Calculated properties

DFT-PBEsol predicts that MnCoGe (P6<sub>3</sub>/mmc, #194) has a net magnetic moment μ of 0.98 Bohr magnetons per atom. As measured, it has a saturation moment per atom of 0.9267 μB (hexagonal Ni2In-type, literature measurement).